Simulation summary

Compound; Space group; Method; Result; measured
A15 GaMo3; -; SCAN; cell volume per atom 15 A^3/atom; volume = 15.06 Å³/atom (30 K, diffraction)
AlMnCu2 Heusler alloy; Fm-3m; r2SCANh; cell volume per atom 13 A^3/atom; volume = 13.17 Å³/atom (diffraction)
ZrCl4; P2/c; PBE0; computed smallest direct gap 5.91 eV; -
V4KO10; Cmcm; SCAN; spin moment per V atom 0.24 Bohr magnetons; -